First-principles data

Experiment gives NiSe2 (Pa-3) a volume of 17.65 Å³/atom (diffraction). According to MS2, pyrite-type NiSe2 in Pa-3 has a volume of 18.0 Å³ per atom.

As measured, Rb2O (Fm-3m) has a volume of 25.52 Å³/atom (diffraction). According to rev-vdW-DF2, antifluorite Rb2O in Fm-3m has a volume of 25.6 Å³ per atom.

At the DFT-PBEsol level, Sr2Bi2O5 in Pnma shows a volume of 18.6 Å³ per atom.

When BiOCl (P4/nmm) is measured, the volume is 18.52 Å³/atom (diffraction). At the DFT-r2SCAN level, tetragonal BiOCl in P4/nmm shows a volume of 19.2 Å³ per atom.

In the lab, Li2MoO3(TeO3) (P21/c) shows a volume of 12.17 Å³/atom (293 K, diffraction). According to BEEF-vdW, Li2MoO3(TeO3) in P21/c has a volume of 12.9 Å³ per atom.

When V2C (Pbcn) is measured, the volume is 10.99 Å³/atom (diffraction). According to DFT (LDA), orthorhombic V2C has a volume of 10.4 Å³ per atom.

As measured, CsDyZnTe3 (Cmcm) has a volume of 35.46 Å³/atom (153 K, diffraction). According to vdW-DF3-opt2, CsDyZnTe3 in Cmcm has a volume of 35.0 Å³ per atom.

Experiment gives HfRu (Pm-3m) a volume of 16.90 Å³/atom (diffraction). According to DFT (LDA), B2 HfRu in Pm-3m has a volume of 16.1 Å³ per atom.